Calculated properties

In2Al2PAs3 (P3m1, #156), As_In^{0} (site 2 of 2), 32-atom supercell by AM05 => computed width of the largest electronic gap close to E_F 0.291 eV, computed electronic gap between occupied and empty levels 0.291 eV
BaH4O2I2 (C2/c, #15), S_I, 1 in every 8 substituted by DFT-r2SCAN => computed width of the largest electronic gap close to E_F 3.132 eV, computed electronic gap between occupied and empty levels 1.062 eV
In3GaP4 (I-42m), neutral Cu interstitial, 32-atom cell by DFT-HSE06 => computed width of the largest electronic gap close to E_F 1.449 eV, computed electronic gap between occupied and empty levels 0.000 eV [experiment: In0.75Ga0.25P (P63mc): band gap 1.6 eV (nanostructure, 10 K, photoluminescence assigned to band-to-band emission)]
Ba3HfTi2O9 (P-3m1, #164), Ni_Ti, 1 in every 4 substituted by DFT-HSE06 => computed width of the largest electronic gap close to E_F 2.525 eV, computed electronic gap between occupied and empty levels 2.525 eV
In2Al3Sb5 (Cm, #8), Sn_In, 1 in every 6 substituted by DFT-HSE06 => computed width of the largest electronic gap close to E_F 0.840 eV, computed electronic gap between occupied and empty levels 0.000 eV
NiBi2PtO6 (R3), neutral O vacancy (2-fold site), 30-atom cell by r2SCAN+rVV10 => computed width of the largest electronic gap close to E_F 1.056 eV, computed electronic gap between occupied and empty levels 1.056 eV
Pb7S2Se5 (C2/m), neutral Pb vacancy (site 1 of 4), 42-atom cell by DFT-HSE06 => computed width of the largest electronic gap close to E_F 0.794 eV, computed electronic gap between occupied and empty levels 0.000 eV
Ga3Al2As5 (Cm, #8), P_As (site 1 of 5), 1 in every 15 substituted by RS-DDH => computed width of the largest electronic gap close to E_F 1.506 eV, computed electronic gap between occupied and empty levels 1.506 eV [experiment: Al0.40Ga0.60As (alloy, F-43m): band gap 1.92 eV (film, 296 K, band-edge photoluminescence peak energy, composition by AES)]
MgZn2S2Se (P3m1, #156) by r2SCAN+D3(BJ) => computed width of the largest electronic gap close to E_F 2.440 eV, computed electronic gap between occupied and empty levels 2.440 eV
Ga4AlAs2Sb3 (Cm, #8), V_Sb^{0} (next to 4 Ga), 30-atom supercell by SCAN+rVV10 => computed width of the largest electronic gap close to E_F 0.244 eV, computed electronic gap between occupied and empty levels 0.000 eV
chalcopyrite CuGaTe2 (I-42d), Mn substituting for Ga, 1 in 10 by r2SCANh => computed width of the largest electronic gap close to E_F 0.928 eV, highest spin moment of any atom 4.344 μ_B [experiment: undoped CuGaTe2 (I-42d): band gap 1.24 eV (at about 300 K)]
dicalcium aluminate (Ima2, #46), Ta_Ca, 1 in every 8 substituted by DFT-HSE06 => computed width of the largest electronic gap close to E_F 2.855 eV, computed electronic gap between occupied and empty levels 2.080 eV, total magnetic moment per cell 1 μ_B, highest spin moment of any atom 0.435 μ_B
chalcopyrite silver aluminum selenide, Ta_Al, 1 in every 8 substituted by r2SCAN+D3(BJ)-ATM => computed width of the largest electronic gap close to E_F 1.160 eV, computed electronic gap between occupied and empty levels 0.154 eV [experiment: undoped AgAlSe2 (I-42d): band gap 2.7 eV (powder, diffuse reflectance)]
cubic tungsten trioxide by DFT-r2SCAN => computed width of the largest electronic gap close to E_F 0.910 eV, computed electronic gap between occupied and empty levels 0.910 eV [experiment: WO3 (phase not stated): band gap 2.7 eV (indirect, approximate)]
ScMnO3 (P2_1/c, #14) by MS-B86bl (remark: not the ground state) => computed width of the largest electronic gap close to E_F 0.912 eV, computed electronic gap between occupied and empty levels 0.912 eV
YMoN3 (C2/c, #15), Ta_Mo, 1 in every 8 substituted by DSH (remark: doubtful) => computed width of the largest electronic gap close to E_F 1.685 eV